With DFT-r2SCAN, we obtain for the MgLaPdAg (11-20) surface (R3m) (4.6 Å film) a calculated E<sub>g</sub> of 0.00 eV.

With optPBE-vdW, we obtain for the ordered InP<sub>0.2</sub>As<sub>0.8</sub> (100) surface (I4/mmm) (7.9 Å film) a calculated E<sub>g</sub> of 0.00 eV.

With DFT-r2SCAN, we obtain for the (110) surface of Fe3Pd5 (P4/mmm) (9.6 Å film) a calculated E<sub>g</sub> of 0.00 eV.

Calculations on the Ti<sub>2</sub>PdCu<sub>2</sub>Zn<sub>2</sub> (10-11) surface (R-3m) (10.8 Å film) with HISS yield a calculated E<sub>g</sub> of 0.00 eV.

Calculations on the (100) surface of Ag5F3Br2 (C2/m) (15.4 Å film) with HSEsol+SOC yield a calculated E<sub>g</sub> of 1.00 eV.

With DFT-r2SCAN, we obtain for MnNi<sub>3</sub>Te<sub>3</sub>Se (R3m) a calculated E<sub>g</sub> of 0.00 eV.

With DFT-PBEsol, we obtain for the Zr<sub>2</sub>NiS<sub>4</sub> (010) surface (Cm) (3.6 Å film) a calculated E<sub>g</sub> of 0.86 eV.

Calculations on the Li<sub>2</sub>O (101) surface (P4<sub>2</sub>/mnm) (10.0 Å film) with EV93 yield a calculated E<sub>g</sub> of 2.53 eV. In experiments on bulk Li2O (Fm-3m), the optical gap is 6.6 eV (optical absorption).

Calculations on Ca2IrRh3 (R-3m) with PBEsol+DMFT yield a calculated E<sub>g</sub> of 0.00 eV.

With DFT-r2SCAN, we obtain for the BaAgCuSb<sub>2</sub> (100) surface (P4/nmm) (7.1 Å film) a calculated E<sub>g</sub> of 0.00 eV.

With DFT-HSE06, we obtain for the ordered Cd<sub>0.5</sub>Zn<sub>0.5</sub>S (100) surface (P-4m2) (5.9 Å film) a calculated E<sub>g</sub> of 2.93 eV.

With DFT-HSE06, we obtain for K2PtTe2 (Immm) a calculated E<sub>g</sub> of 1.54 eV.

Calculations on Rh<sub>2</sub>O<sub>3</sub>(II) with HSE12 yield a calculated E<sub>g</sub> of 3.20 eV. In the lab, Rh2O3 (Rh2O3-I, corundum, R-3c) shows an optical gap of 1.22 eV (indirect, weak transition near 830 nm, reflectance).

With rSCAN, we obtain for BaInAgSSe<sub>2</sub> (Cmcm) a calculated E<sub>g</sub> of 0.61 eV.

With DFT-r2SCAN, we obtain for La<sub>2</sub>NSeF (C2/m) a calculated E<sub>g</sub> of 2.38 eV.

Calculations on the Ta<sub>2</sub>Nb<sub>9</sub> (001) surface (C2/m) (6.2 Å film) with HSEsol yield a calculated E<sub>g</sub> of 0.00 eV.

With DFT-PBEsol, we obtain for LaNi2SnP (P4/nmm) a calculated E<sub>g</sub> of 0.00 eV.

With DFT-HSE06, we obtain for the (10-10) surface of Ta2IrAl3 (P63/mmc) (13.3 Å film) a calculated E<sub>g</sub> of 0.00 eV.

Calculations on the (001) surface of BaTiS4 (C2/c) (8.3 Å film) with DFT-PBEsol yield a calculated E<sub>g</sub> of 1.24 eV.

Calculations on a (100) film of La2IrGe (about 11 Å thick (on the ordered crystal's own axes), with Sc for the outermost La) with DFT-HSE06 yield a calculated E<sub>g</sub> of 0.00 eV.

With DFT-PBEsol, we obtain for the LiLuSTe (11-20) surface (P3m1) (6.1 Å film) a calculated E<sub>g</sub> of 1.68 eV.

With DFT-HSE06, we obtain for the Mg<sub>4</sub>Sc<sub>5</sub>Ni (101) surface (P4/mmm) (12.6 Å film) a calculated E<sub>g</sub> of 0.00 eV.

With DFT-HSE06, we obtain for AgPS (Pnma) a calculated E<sub>g</sub> of 0.86 eV.

With MS-B86bl, we obtain for the MgOsO<sub>4</sub> (010) surface (Cmmm) (16.2 Å film) a calculated E<sub>g</sub> of 0.00 eV.